First-principles data

## trigonal Sc2Ge2Te5 in No. 164
rev-vdW-DF2 results
a: 4.169 angstrom
length of lattice vector c: 17.06 angstrom
D_calc: 5.646 g/cc
average nearest-neighbor distance: 2.916 angstrom
shortest Te nearest-neighbour distance: 2.843 angstrom
maximum first-shell Te–neighbour separation r_max: 3.065 angstrom

## orthorhombic SnSi2O6 in No. 21, under 2 GPa
PBEsol results
a: 5.198 angstrom
lattice parameter b: 9.399 angstrom
length of lattice vector c: 5.845 angstrom
D_calc: 3.151 g/cc
average nearest-neighbor distance: 1.648 angstrom
Sn-site bond length averaged over the 4 nearest neighbours: 1.923 angstrom

## hexagonal close-packed Lu
PBE results
a: 3.503 angstrom
length of lattice vector c: 5.470 angstrom
D_calc: 9.998 g/cc
average nearest-neighbor distance: 3.401 angstrom
shortest Lu nearest-neighbour distance: 3.401 angstrom
maximum first-shell Lu–neighbour separation r_max: 3.503 angstrom
measured: a = 3.51, c = 5.55 Å (hcp, 298 K), density = 9.842 g/cm³ (293 K, X-ray)

## trigonal SrGeMoO6 in No. 149, -2.25% (11-20) biaxial strain
PBE results
a: 5.091 angstrom
length of lattice vector c: 5.284 angstrom
D_calc: 4.832 g/cc
average nearest-neighbor distance: 1.975 angstrom
shortest Mo nearest-neighbour distance: 1.906 angstrom
maximum first-shell Mo–neighbour separation r_max: 1.951 angstrom

## monoclinic hafnium zirconium tantalum oxide HfZrTa2O8 in No. 6
r2SCAN results
a: 5.394 angstrom
lattice parameter b: 3.300 angstrom
length of lattice vector c: 7.799 angstrom
D_calc: 9.511 g/cc
average nearest-neighbor distance: 2.068 angstrom
conventional unit cell angle β: 107.2 deg

## tetragonal nickel aluminum germanide Ni9Al2Ge in No. 123
PBEsol results
a: 3.520 angstrom
length of lattice vector c: 10.57 angstrom
D_calc: 8.301 g/cc
average nearest-neighbor distance: 2.486 angstrom
shortest Ni nearest-neighbour distance: 2.484 angstrom
maximum first-shell Ni–neighbour separation r_max: 2.500 angstrom

## tetragonal lead tin magnesium sulfide Pb3Sn2MgS6 in No. 99, under 0.5 GPa
r2SCAN results
a: 4.117 angstrom
length of lattice vector c: 17.48 angstrom
D_calc: 6.028 g/cc
average nearest-neighbor distance: 2.714 angstrom
Mg-site bond length averaged over the 2 nearest neighbours: 2.532 angstrom

## Ta2O5 in Pmmn
r2SCAN results
a: 3.836 angstrom
lattice parameter b: 13.00 angstrom
length of lattice vector c: 3.876 angstrom
D_calc: 7.590 g/cc
measured: Ta2O5 (rhombic): density = 8.2 g/cm³

## orthorhombic cobalt nickel boride CoNi3B2 in No. 42
PBE results
a: 4.232 angstrom
lattice parameter b: 7.047 angstrom
length of lattice vector c: 7.042 angstrom
D_calc: 8.117 g/cc
average nearest-neighbor distance: 2.124 angstrom

## hexagonal ordered Ba0.5Sr0.5Au5 in No. 191, uniaxial [0001] strain of -1.6%
PBEsol results
remark: doubtful: the k-mesh, or the interpolation on it, may be too coarse
a: 5.673 angstrom
length of lattice vector c: 9.027 angstrom
average nearest-neighbor distance: 2.865 angstrom
shortest Au nearest-neighbour distance: 2.779 angstrom
maximum first-shell Au–neighbour separation r_max: 2.837 angstrom

## Y2CuO4 in I4/mmm, at 4 GPa
PBEsol results
a: 3.801 angstrom
length of lattice vector c: 11.42 angstrom
D_calc: 6.147 g/cc
average nearest-neighbor distance: 2.079 angstrom
shortest Cu nearest-neighbour distance: 1.901 angstrom
maximum first-shell Cu–neighbour separation r_max: 1.901 angstrom
measured: Y2CuO4 (I4/mmm) at ambient pressure: a = 3.86, c = 11.72 Å (powder, X-ray diffraction)

## CsCl-type MnPd
PBE results
remark: not the ground state
a: 3.123 angstrom
D_calc: 8.798 g/cc
average nearest-neighbor distance: 2.704 angstrom
measured: a = 3.15 Å (diffraction)